{"compound": "NaNbO3", "space_group": "Pm-3m", "system": "at 4 GPa", "method": "WC", "computed direct band gap [eV]": 2.427, "experiment": "NaNbO3 (Pbcm) at ambient pressure: smallest direct gap 4.45 eV (295 K, spectroscopic ellipsometry)"}